Simulation summary

Task: estimate the mBEEF result for IrRuMoO6 in #156.
Answer: cell volume per atom 10 A^3/atom

In the lab, unstrained WO3 (P21/c) shows a volume of 13.22 Å³/atom (diffraction).
Task: estimate the r2SCAN+rVV10 result for monoclinic tungsten(VI) oxide in #14 (-3% uniaxial strain along [100]).
Answer: cell volume per atom 12 A^3/atom

Q: What does r2SCAN+rVV10 give for AgPd2As in #225?
A: The cell volume per atom is 16 A^3/atom.

Task: estimate the r2SCAN+D4 result for nitrogen in #71 (at 1.5 GPa).
Answer: cell volume per atom 16 A^3/atom

In the lab, unstrained MgSiO3 (Pbca) shows a volume of 10.39 Å³/atom (diffraction).
Task: estimate the DFT-PBEsol result for high-pressure clinoenstatite (magnesium metasilicate) (-2.25% biaxial strain in the (001) plane).
Answer: cell volume per atom 10 A^3/atom

Q: What does SevenNet-0 (machine-learned potential) give for La2GeMoO8 in I-4 (+0.8% biaxial strain in the (001) plane)?
A: The cell volume per atom is 14 A^3/atom.

Task: estimate the r2SCAN+rVV10 result for BaPdO3 in P63/mmc.
Answer: cell volume per atom 15 A^3/atom

Q: What does mBEEF give for TiMo2Al2 in P4/mbm?
A: The cell volume per atom is 15 A^3/atom.

Q: What does DFT-PBEsol give for NiCo3Fe6 in #38?
A: The cell volume per atom is 11 A^3/atom.

Q: What does MS-PBEl give for InTi2 in #63?
A: The cell volume per atom is 18 A^3/atom.

Experimentally, Fe2B (I4/mcm) has a volume of 9.24 Å³/atom (diffraction).
Task: estimate the HISS result for CuAl2-type diiron boride.
Answer: cell volume per atom 9 A^3/atom

Q: What does WC give for W2CuNi in P4/mmm?
A: The cell volume per atom is 13 A^3/atom.

Q: What does BEEF-vdW give for ZnIn3Ca in #107?
A: The cell volume per atom is 27 A^3/atom.

Task: estimate the ωB97X result for Ba2SeF2 in #139.
Answer: cell volume per atom 25 A^3/atom

Q: What does DFT-r2SCAN give for SnSiO4 in #65 (+2% biaxial strain in the (010) plane)?
A: The cell volume per atom is 10 A^3/atom.

Q: What does SevenNet-l3i5 (machine-learned potential) give for HgCd4SeTe4 in R3m (-0.75% biaxial strain in the (0001) plane)?
A: The cell volume per atom is 35 A^3/atom.